First-principles data

LDA run on Ca8Pd in Fm-3m (remark: doubtful) finished: density of states within about 0.2 eV of the Fermi level = 0.922 states/eV per atom, Poisson's ratio (Hill average) = 0.306, longitudinal speed of sound in a polycrystal = 4.297 km/s, transverse speed of sound in a polycrystal = 2.271 km/s, elastic Debye temperature = 231.0 K
BLYP run on Ti4B3C in Pm-3m, using the Hf4B3C cell parameters finished: density of states within about 0.2 eV of the Fermi level = 0.634 states/eV per atom
HSE06 run on CrS in P6_3/mmc (remark: not the ground state; doubtful) finished: density of states within about 0.2 eV of the Fermi level = 0.306 states/eV per atom
vdW-DF-cx run on VRuMn2 in P4/mmm (remark: not the ground state) finished: density of states within about 0.2 eV of the Fermi level = 1.378 states/eV per atom, mean Fermi velocity = 2.996 10⁵ m/s, spin polarisation near the Fermi level = -3.49 %, largest spin moment on one atom = 1.419 μB
LDA run on Ga2Al2N3P in Cm finished: density of states within about 0.2 eV of the Fermi level = 0.030 states/eV per atom
OFR2 run on In2B2P3As in P3m1 (remark: doubtful) finished: density of states within about 0.2 eV of the Fermi level = 0.323 states/eV per atom
PBEsol run on L12 Fe3Pt in Pm-3m finished: density of states within about 0.2 eV of the Fermi level = 1.136 states/eV per atom, mean Fermi velocity = 2.985 10⁵ m/s, spin polarisation near the Fermi level = -39.86 %, shear modulus (Hill average) = 58.70 GPa, Young's modulus (Hill average) = 159.1 GPa, largest spin moment on one atom = 2.583 μB; vs measured: ordered moment = 2.7 μB (for Fe)
HSE06 run on V2Re2Mo3 in C2/m finished: density of states within about 0.2 eV of the Fermi level = 0.400 states/eV per atom